Volume: theory against experiment

ErGa2 (P6/mmm). Calculations give 20.6 Å³/atom with GGA-PBE, 19.43 Å³/atom with GGA-PBEsol and 20.17 Å³/atom with r²SCAN. Measurements give 20.66 Å³/atom (diffraction) and 20.26 Å³/atom (diffraction).

C3H9ClN2O2 (P21). Calculations give 9.03 Å³/atom with r²SCAN+rVV10. In the lab it is 9.47 Å³/atom (293 K, diffraction).

C10H10Cl2N2 (P-1). Calculations give 10.58 Å³/atom with r²SCAN+rVV10. Measurements give 11.38 Å³/atom (297 K, diffraction).

C14H26NiO6 (P-1). Calculations give 8.067 Å³/atom with r²SCAN+rVV10 and 8.193 Å³/atom with rVV10. In the lab it is 8.66 Å³/atom (293 K, diffraction).